First-principles data

NaBiSe2 (Fd-3m) was studied in r²SCAN+rVV10, where its G-modulus equals 26 GPa and its Young's modulus equals 65 GPa.

a (111)-oriented Y2RhAg surface (Fm-3m) was studied in DFT (PBEsol), where its E_vac − EF equals 3.2 eV.

Within Meep, on r²SCAN+U, Nb11VO12 (I4/mmm) is found to have a wire-grid extinction ratio (ER) at λ = 365 nm of 22.0 dB and a wire-grid polarizer transmittance at 365 nm of 65 %.

a (001)-oriented SiPF7 surface (P1) was studied in r²SCAN+rVV10, where its surface energy equals 0.1 J/m2.

TlPb2BiAsF5 (R3m) (NM calculation) was studied in rev-vdW-DF2, where its calculated density equals 7.58 g/cc.

a (012)-oriented Hf3CN surface (Fddd) was studied in r2SCAN meta-GGA, where its surface energy equals 2.3 J/m2.

Sc2HfB6 (R-3m) was studied in r²SCAN+rVV10, where its G-modulus equals 228 GPa and its Young's modulus equals 507 GPa.

AgUS3 (R3c) was studied in r2SCAN meta-GGA, where its max. atomic moment equals 1.26 μ_B, its Js equals 0.00 T and its energy by which FM order is favored over the best competing order equals -9 meV per magnetic atom.

OsW2Te4 (P1) was studied in r²SCAN+rVV10, where its κL along a at room temperature (BTE, r2SCAN) equals 5.66 W/m·K, its b-axis lattice thermal conductivity at room temperature from the Boltzmann transport equation with r2SCAN equals 5.49 W/m·K, its κph ∥ c (300 K, BTE, r2SCAN) equals 5.63 W/m·K, its phonon mean free path at which the normalized cumulative κL reaches 0.5 (BTE with r2SCAN, T = 300 K) equals 124.8 nm, its r2SCAN-BTE orientationally averaged lattice thermal conductivity at room temperature in the isotopically pure limit equals 5.63 W/m·K and its r2SCAN BTE 4ph share of heat-carrying phonon scattering at room temperature equals 1.6 %.

Within r²SCAN+rVV10, α-silver gallium oxide is found to have a calculated density of 7.35 g/cc, an energy above the lowest-energy combination of other phases of -67 meV atom⁻¹ and a crystal binding energy relative to isolated atoms of 4.44 eV atom⁻¹.

Within r²SCAN's bands fitted to HSE06's (with spin-orbit coupling), LiGa6Si (Imm2) is found to have a band gap used in the calculation (HSE06 with spin-orbit coupling) of 0.98 eV.

Within phonons alone in r²SCAN, at 300 K, Li4Mg2AlSi (P-4m2) is found to have a mean free path of conduction electrons at room temperature with the r2SCAN meta-GGA of 19.0 nm.

Within r²SCANh, delafossite LuAgO2 is found to have a calculated bandgap energy of 3.3 eV.

a (01-4)-oriented scandium zirconate surface (P-1) was studied in r2SCAN meta-GGA, where its surface energy equals 1.1 J/m2.

Within r²SCAN+rVV10, silicon disulfide (P-4m2) is found to have an atomic volume of 21 Å3/atom. Measurements on SiS2 (I-42d) find a volume of 21.34 Å³/atom (diffraction).

Within r²SCAN+U, Mg4VO5 (P-3m1) is found to have a formation enthalpy of -2.9 eV atom⁻¹.

chromium dioxide (Pbcn) was studied in r²SCAN, harmonic, where its frequency of the lowest-lying optic mode at the Brillouin-zone centre (r²SCAN, imaginary taken as negative) equals 199 cm^-1, its r2SCAN frequency of the highest-lying Γ phonon before the LO-TO correction equals 637 cm^-1, its lowest r2SCAN phonon frequency at zone-boundary points q = G/2 (negative if imaginary) equals 127 cm^-1, its largest imaginary phonon frequency (r2SCAN, given as negative, 0 if none) equals 0 cm^-1, its ω_max (r2SCAN) equals 637 cm^-1 and its mean vibrational frequency from the r²SCAN functional equals 407 cm^-1. In the lab, CrO2 (P42/mnm) shows a highest zone-centre phonon of 682 cm⁻¹ (polarized Raman spectroscopy).

MgP2 (Pna21) was studied in r2SCAN meta-GGA, where its G-modulus equals 25 GPa and its Young's modulus equals 65 GPa.

Within Boltzmann equation in the hybrid HSE06, PbCu2O2 (C2/c) (temperature: 300) is found to have an average lattice thermal conductivity at room temperature (HSE06) of 3.48 W/m·K, a LTC in the most thermally resistive direction at room temperature from the phonon Boltzmann equation at the HSE06 level of 2.82 W/m·K, a ratio of largest to smallest principal lattice thermal conductivity at room temperature from the phonon Boltzmann equation at the HSE06 level of 1.57, a mode-averaged relative phonon linewidth ⟨Γ/ω⟩ (HSE06 + BTE, 300 K) of 2.13 % and a relative coherence contribution to the lattice thermal conductivity at room temperature (BTE, HSE06) of 5.09 %.

Within r2SCAN meta-GGA, cadmium germanium nitride (I-42d) is found to have a formation enthalpy of -0.1 eV atom⁻¹.

Within r²SCAN, of the electrons alone, at long wavelengths, zirconium titanate (I41/a) is found to have a double refraction of 0.185 and a refractive index of 2.347. Experimentally, ZrTiO4 (Pbcn) has a refractive index of 2.2 (film, at 500 nm).

Within Meep, on r²SCAN+rVV10 with the gap of HSE06, InSb3O6 (Pbca) is found to have a wire-grid extinction ratio (ER) at λ = 193 nm of 47.6 dB and a wire-grid polarizer transmittance at 193 nm of 28 %.

Within anisotropic Eliashberg theory in r²SCAN, Y3InN3 (P4/mmm) (spin-orbit: if heavy) is found to have an anisotropic Eliashberg Tc with the r2SCAN functional (incl. SOC correction, if any) of 3.4 K.

Within r²SCAN+rVV10 with the gap of HSE06, with independent particles, CuAsSe2 (Pnma) (gap: HSE06, wavelength: 2000, height: 310) is found to have a max. principal RI (λ = 2000 nm) of 4.58.

IrPtSi (P4/nmm) was studied in r2SCAN meta-GGA, where its formation enthalpy equals -0.7 eV atom⁻¹.

Within HSE06 hybrid DFT, Mn3TaO8 (C2/m) is found to have a calculated minimum vertical gap between the valence and conduction bands of 1.36 eV, a calculated density of 6.47 g/cc and an energy above the lowest-energy combination of other phases of 36 meV atom⁻¹.

KCa3N12 (P6/mmm) was studied in DFT (PBEsol), where its atomic volume equals 13 Å3/atom.

VNiGa (F-43m) (element: Ni) was studied in r²SCAN, harmonic, where its one-dimensional root-mean-square displacement of nickel at 298 K from r2SCAN equals 0.064 Å.

beta-strontium cyanamide (R-3m) was studied in r²SCAN+rVV10, where its formation enthalpy equals -1.0 eV atom⁻¹. Experimentally, SrCN2 (phase not stated) has a formation enthalpy of -0.786 eV/atom (298 K).

Cu9Sc5Se12 (P2) was studied in r²SCAN+rVV10, where its atomic volume equals 19 Å3/atom.

AlB2-type chromium diboride was studied in r2SCAN meta-GGA, where its atomic volume equals 8 Å3/atom. Experimentally, CrB2 (P6/mmm) has a volume of 7.82 Å³/atom (diffraction).

Hf3CoRh2Bi3 (Pnma) was studied in r2SCAN meta-GGA, where its calculated density equals 12.85 g/cc, its energy above the lowest-energy combination of other phases equals 291 meV atom⁻¹, its crystal binding energy relative to isolated atoms equals 4.92 eV atom⁻¹ and its Fermi-level density of states equals 0.34 per eV per atom.